At the PBEsol level, TiMo (space group Cmmm) (shear strain of +1.2% between the [100] and [010] directions) (remark: without LO-TO splitting) shows a top optical phonon of 238 cm⁻¹. According to PET-OMat-S (machine-learned potential), Al2NP (space group R3m) (+0.8% uniaxial deformation along [1-100]) (remark: without LO-TO splitting) has a top optical phonon of 631 cm⁻¹. According to SevenNet-0 (machine-learned potential), lead iron tantalate (space group P4/mmm) (remark: not the ground state; without LO-TO splitting) has a top optical phonon of 650 cm⁻¹. According to LDA, SnGe (space group P63mc) (-1.6% uniaxial strain along [11-20]) (remark: without LO-TO splitting) has a top optical phonon of 243 cm⁻¹. At the PBE level, LuScSi2O7 (space group C2) (remark: without LO-TO splitting) shows a top optical phonon of 1061 cm⁻¹. As measured, unstrained SiO2 (P42/mnm) has a highest zone-centre phonon of 966.2 cm⁻¹ (Raman). At the Vashishta (force field) level, coesite (silicon dioxide) ((001) biaxial strain, ε = -4.5%) (remark: without LO-TO splitting) shows a top optical phonon of 650 cm⁻¹. At the PBEsol level, Ni3Ag (space group Cmmm) (remark: without LO-TO splitting) shows a top optical phonon of 299 cm⁻¹. According to PET-OMat-S (machine-learned potential), Sn3Si5 (space group Cmm2) (remark: without LO-TO splitting) has a top optical phonon of 418 cm⁻¹. Experimentally, unstrained Ge (4-layer polytype, P63/mmc) has a highest zone-centre phonon of 299 cm⁻¹ (powder, Raman). According to rev-vdW-DF2, hexagonal-diamond germanium (+3% uniaxial deformation along [11-20]) (remark: without LO-TO splitting) has a top optical phonon of 266 cm⁻¹. At the PBE+D3(BJ) level, HfPtS4 (space group P2/m) (remark: without LO-TO splitting) shows a top optical phonon of 347 cm⁻¹. According to PET-OMat-S (machine-learned potential), IrCu (space group Cmmm) (remark: without LO-TO splitting) has a top optical phonon of 231 cm⁻¹. According to CHGNet 0.3.0 (machine-learned potential), Sr3HfTi2O9 (space group P4/mmm) (remark: without LO-TO splitting) has a top optical phonon of 787 cm⁻¹.